{"formula": "AlI3", "sg": "P21/c", "xc": "SCAN", "volume [Å³ per atom]": 44.0, "lab value": "volume = 41.17 Å³/atom (diffraction)"}
{"formula": "KTP-type RbTiO(AsO4)", "xc": "DFT-PBE", "volume [Å³ per atom]": 15.5, "lab value": "volume = 14.90 Å³/atom (295 K, diffraction)"}